DFT results

When magnesium zinc cadmium selenide (Mg4ZnCdSe6) (space group C2) is calculated with r2SCAN, the harmonic mean of the directional hole effective masses is 0.438 m_0 and the median energy of optical transitions is 5.624 eV. When gallium aluminum arsenide (Ga3Al5As8) (space group Cm) (uniaxially strained by +2.25% along [001]) is calculated with r2SCAN, the maximum distance from Al to its first-shell neighbors is 2.483 Å. When InScN2 (space group P-6m2) is calculated with HSE06, the volume per atom is 14 Å3/atom. When the Mg-In-Sn-Bi compound MgInSnBi (space group P4mm) is calculated with BLYP, the volume per atom is 31 Å3/atom. When TiPt3S3Se5 (space group P3m1) is calculated with HSE06+D3(BJ) (remark: doubtful), the calculated minimum direct energy gap is 0.640 eV. We ran PBEsol on monoclinic KO3Cl and found that its static dielectric constant ε_0 is 5. When KO3Cl (P21/m) is measured, the static permittivity is 5.1 (295 K, dielectric measurement at 2 MHz). We ran PBEsol on LaY2RhPd2Al3 (space group Amm2) (uniaxially strained by -3% along [001]) and found that its volume per atom is 20 Å3/atom. We ran DD-r²SCANH on chalcopyrite copper aluminum selenide ((100) biaxial strain, ε_∥ = +3%, ε_⊥ = 0) and found that its calculated minimum direct energy gap is 2.045 eV. In the lab, unstrained CuAlSe2 (I-42d) shows a band gap of 2.7 eV. When Cu4Sb4Se3STe4 (space group Pm) ((001) plane strained biaxially by -3%) is calculated with MACE-MPA-0+D3(BJ) (machine-learned potential), the volume per atom is 24 Å3/atom. We ran PET-OMat-S (machine-learned potential) on the Nb-Cu-Al compound Nb2Cu5Al (space group Pmmm) (remark: without LO-TO splitting) and found that its top zone-centre optical mode is 311 cm-1. We ran PBEsol on the Co-Pd-Ir compound Co4Pd3Ir (space group Immm) and found that its magnetic moment is 1.1 μB per atom. When BeCdSiO4 (space group I-4) (on the lattice of BeCdGeO4) is calculated with PBEsol+D3(BJ), the conduction-band effective mass is 0.42 m_0. When the Pd-Co-Ni compound Pd2Co3Ni2 (space group R3m) is calculated with PBEsol, the formation energy from the elements is 0.1 eV/atom. When potassium sodium lithium antimonide (K8NaLi3Sb4) (space group Imm2) is calculated with PET-MAD-S 1.6 (machine-learned potential), the incompressibility is 15 GPa. When Cd2GeSe4 (space group I-42m) is calculated with r2SCAN, the harmonic mean of the directional hole effective masses is 0.766 m_0, the shear modulus (VRH average) is 13.35 GPa, the Young's modulus E in the Hill approximation is 34.91 GPa, the elastic constant C11 is 44.27 GPa and the elastic constant C12 is 18.01 GPa. When the Hf-Ta-Nb compound HfTaNb (space group P3m1) is calculated with r2SCAN (remark: without LO-TO splitting), the top zone-centre optical mode is 144 cm-1. When the Pt-Co-Ni-Al compound Pt2Co3Ni2Al7 (space group P2/m) (+4.5% [010]/[100] shear strain) is calculated with PBEsol+SOC, the magnetic moment is 0.1 μB per atom. When indium gallium aluminum nitride (In3GaAl2N6) (space group P1) is calculated with r2SCAN, the density ρ is 5.892 g/cm³, the nearest-neighbor distance averaged over all atoms is 1.961 Å, the unit-cell parameter a is 6.617 Å, the lattice parameter b is 6.673 Å and the length of lattice vector c is 8.764 Å. We ran HSE06 on Pb6S2SeTe3 (space group Pmmm) ((001) plane strained biaxially by -0.75%) and found that its calculated minimum direct energy gap is 0.380 eV, its strain energy per atom is 1.048 meV atom⁻¹ and its mean in-plane stress σ_∥ (positive = tensile) is -0.719 GPa. We ran r2SCAN on Ti2Ir2Co2MgGa (space group P-4m2) and found that its volume per atom is 14 Å3/atom. We ran r²SCAN+D3(BJ) on C16H4F6P2S2 (space group P-1) and found that its formation energy from the elements is -0.3 eV/atom. When C16H4Cl4N4 (space group P-1) ((001) plane strained biaxially by +1%) is calculated with rVV10 (remark: doubtful), the conduction-band effective mass is 2.88 m_0. We ran r2SCAN on francium rubidium manganese fluoride (FrRbMnF5) (space group Pmmm) and found that its Debye temperature derived from elastic moduli is 202.5 K. When LiYbMn2P2 (space group P-3m1) is calculated with PET-OMat-S (machine-learned potential) (remark: not the ground state), the shear modulus (VRH average) is 66.60 GPa, the Young's modulus E in the Hill approximation is 162.8 GPa, the elastic constant C11 is 195.4 GPa, the elastic constant C12 is 63.31 GPa, the elastic constant C13 is 33.28 GPa and the elastic constant C33 is 228.1 GPa.